First-principles data

| compound | symmetry | case | theory | remark | result | experimental value |
|---|---|---|---|---|---|---|
| TaNbSi2 | Immm, No. 71 | - | optB88-vdW | doubtful: it includes the strain energy of another functional's geometry | formation energy -0.18 eV/atom | - |
| fcc Cu | - | - | MACE-MPA-0 (machine-learned potential) | - | volume 12.1 Å³/atom | volume = 11.58 Å³/atom (diffraction) |
| Li16Sb2N8O | R-3, No. 148 | - | PBE0@PBE | - | computed smallest direct gap 4.248 eV | - |
| MgCuCrO4 | Pnma, No. 62 | - | PBE+U | - | net magnetic moment 0.14 μB/atom | - |
| RePt2Ni | P4/mmm | - | GGA-PBEsol | - | bulk modulus 308 GPa | - |
| ThIrZn | P-62m, No. 189 | - | LAK | doubtful: it includes the strain energy of another functional's geometry | formation energy -0.86 eV/atom | - |
| ScBi2FeO6 | R3, No. 146 | (0001) plane strained biaxially by +2.4%, remaining dimensions unchanged | GGA-PBEsol | - | largest spin moment on one atom 3.939 μB; energy relative to the unstrained cell 13.79 meV/atom; mean in-plane stress, positive in tension 7.031 GPa | - |
| BaB2ZrO6 | R-3, No. 148 | - | WC | - | formation energy -3.05 eV/atom | - |
| WMo7N8 | P3m1, No. 156 | -4.5% biaxial strain parallel to (0001) | GGA-PBE | - | density of states within about 0.4 eV of the Fermi level 0.506 states/eV per atom; energy relative to the unstrained cell 84.75 meV/atom; mean in-plane stress, positive in tension -29.50 GPa | - |
| Zn2SSe | P3m1, No. 156 | - | HSE03 | - | computed band gap 2.31 eV | - |
| Al2AsSb | R3m, No. 160 | +3% shear, axes [1-100] and [0001] | PBE+D3(BJ) | - | energy relative to the unstrained cell 2.197 meV/atom; shear stress 0.895 GPa | - |
| Li2Ti3NbO8 | R-3m, No. 166 | - | revPBE | doubtful: it includes the strain energy of another functional's geometry | formation energy -2.66 eV/atom | - |
| Bi2RuFeO6 | R3, No. 146 | - | PBE+U | - | density of states within about 0.2 eV of the Fermi level 0.460 states/eV per atom; spin polarisation near the Fermi level -65.57 %; largest spin moment on one atom 4.084 μB | - |
| BaSrPt10 | P6/mmm, No. 191 | +2% biaxial strain parallel to (0001) | PET-MAD-S 1.6 (machine-learned potential) | - | volume 19.4 Å³/atom | - |
| fcc Ni | - | - | SCAN | - | density of states within about 0.2 eV of the Fermi level 1.180 states/eV per atom; mean Fermi velocity 3.642 10⁵ m/s; spin polarisation near the Fermi level -76.24 %; largest spin moment on one atom 0.764 μB | ordered moment = 0.6 μB (fcc, for Ni, 0 K, neutron diffraction) |
| VS2 | - | atomically thin sheet, keeping the MoS2 lattice | GGA-PBEsol | - | work function 5.94 eV | - |
| In2Pb | Fm-3m, No. 225 | - | PET-MAD-S 1.6 (machine-learned potential) | - | volume 33.0 Å³/atom | - |
| Al2PAs | R3m, No. 160 | -1% biaxial strain parallel to (0001) | DFT-LDA | - | energy relative to the unstrained cell 2.371 meV/atom; mean in-plane stress, positive in tension -1.841 GPa | - |
| gray tin (Sn) | - | (001) plane strained biaxially by +1.5%, remaining dimensions unchanged | DFT-LDA | without LO-TO splitting | highest zone-center phonon frequency 185 cm-1 | Sn (diamond cubic (alpha-Sn), Fd-3m): highest zone-centre phonon = 198 cm⁻¹ (film, 300 K, Raman spectroscopy) |
| SnPbHf2O6 | Amm2 | - | r²SCAN | - | hole mass (harmonic mean over directions) 0.620 m_e | - |
| CoFe | P-6m2, No. 187 | (0001) plane strained biaxially by -1.5%, remaining dimensions unchanged | GGA-PBE | - | net magnetic moment 1.98 μB/atom | unstrained CoFe (ordered CsCl type, Pm-3m): saturation moment per atom = 2.5 μB (298 K, atomically ordered, approximate value) |
| Li4TiH4 | I4/m, No. 87 | - | GGA-PBEsol | - | density 1.513 g/cm³; lattice constant a 6.799 Å; mean distance from the Ti site to its 4 nearest neighbours 1.957 Å | - |
| Pb2BiTaO6 | Pmm2, No. 25 | at 6 gigapascals | rev-vdW-DF2 | - | volume 15.5 Å³/atom | - |
| InGa5Se4S2 | Cm, No. 8 | +3.6% biaxial strain parallel to (100) | MACE-MPA-0+D3(BJ) (machine-learned potential) | - | energy relative to the unstrained cell 8.739 meV/atom; mean in-plane stress, positive in tension 1.323 GPa | - |
| Pb2CGe | Pmn2_1, No. 31 | - | GGA-PBEsol | - | formation energy 0.96 eV/atom | - |
| TiIrCoAl | Pmmm, No. 47 | - | PET-OMat-S (machine-learned potential) | - | volume 13.7 Å³/atom | - |
| B2 TiOs | - | - | GGA-PBE | - | density of states within about 0.2 eV of the Fermi level 0.192 states/eV per atom; mean Fermi velocity 7.416 10⁵ m/s; Drude plasma energy (mean over directions) 4.371 eV; resistivity times mean free path, ρλ (mean over directions) 19.82 10⁻¹⁶ Ω m² | - |
| CdMn2ZnTe4 | Cm, No. 8 | +2% biaxial strain parallel to (001) | MACE-MPA-0 (machine-learned potential) | - | energy relative to the unstrained cell 3.973 meV/atom; mean in-plane stress, positive in tension 0.974 GPa | - |
| ScGaN2 | P4/mmm | +1% biaxial strain in the (100) plane, other dimensions held | GGA-PBE | - | mean distance to the nearest neighbour 2.214 Å; shortest distance from N to its first shell of neighbours 2.214 Å; longest distance from N to its first shell of neighbours 2.244 Å | - |
| SnSi2 | Cm, No. 8 | - | GGA-PBE | doubtful: it includes the strain energy of another functional's geometry | formation energy 0.16 eV/atom | - |
| Zn2SnPCl3 | P4/mmm | - | GGA-PBEsol | - | density of states within about 0.2 eV of the Fermi level 0.168 states/eV per atom | - |
| WCoGe2Si2 | P4/mmm, No. 123 | - | r²SCAN | doubtful: it includes the strain energy of another functional's geometry | formation energy 0.07 eV/atom | - |